Computed values

crystal & space group & case & theory & remark & result & measured \\
\hline
NbW$_{2}$Mo$_{2}$ & No. 107 & V$_\text{W}^{×}$ (8-fold site), 25-atom cell, from the pure elements & PBE & - & E$_{form}$ 3.85 eV & - \\
ordered NiGe$_{0.5}$Si$_{0.5}$ & No. 11 & In$_\text{Si}$, 1 in 8 & PBEsol & - & DOS near E$_{F}$ (about ±0.4 eV) 0.293 states/eV per atom & - \\
ordered W$_{0.5}$Mo$_{0.5}$SSe & No. 187 & - & HSE06 & - & computed width of the largest electronic gap close to E$_{F}$ 1.385 eV; computed energy gap between occupied and unoccupied states 1.385 eV & W0.5Mo0.5SSe (alloy, P63/mmc): optical gap = 1.74 eV (nanostructure, UV-Vis absorbance) \\
GaI$_{3}$O$_{9}$ & No. 173 & - & PBEsol & - & electron effective mass 0.69 m0 & - \\
W3Ge2Si4 & Fmm2 & - & PBE & - & a 4.624 angstrom; unit cell dimension b 13.87 angstrom; length of lattice vector c 8.009 angstrom; mass per unit volume 10.46 g/cm^3; average distance from each atom to its closest neighbor 2.624 angstrom; shortest nearest-neighbor distance 2.611 angstrom & - \\
LaNbO4 & I41/a & Ba substituting for La, 1 in 4 & LDA & doubtful: it includes the strain energy of another functional's geometry & substitutional energy 4.62 eV & - \\
CaCuP & No. 194 & Mg$_\text{Cu}$, 1 in 8 & PET-OMat-S (machine-learned potential) & - & substitutional energy 0.72 eV & - \\
InGaNSb & R3m & (11-20) surface, 3.9 Å film & vdW-DF-C09 & - & conduction band minimum below the vacuum level 3.43 eV & - \\
ordered Hg$_{0.5}$Zn$_{0.5}$S & No. 160 & S$_\text{Hg}^{×}$, 28-atom cell & RPBE & - & computed width of the largest electronic gap close to E$_{F}$ 0.519 eV; computed energy gap between occupied and unoccupied states 0.519 eV & - \\
potassium germanium triiodide (KGeI$_{3}$) & No. 160 & - & r2SCAN & - & harmonic average of the effective mass of holes over crystal directions 0.222 m0 & - \\
magnesium monosulfide (MgS) & No. 186 & (10-10)-oriented surface, 3.5 Å film & HSE06@PBE & - & computed band gap 2.08 eV & - \\
RuNiAl3 & I4mm & (110) surface, 4.3 Å film & PBEsol & - & surface formation energy 1.85 J/m² & - \\